compound	symmetry	case	functional	theoretical E_g [eV]	expt.
delafossite AgScO2	R-3m, rhombohedral	start: r²SCAN	GW (G0W0 from r²SCAN)	3.7	optical gap 3.8 eV (powder, diffuse reflectance)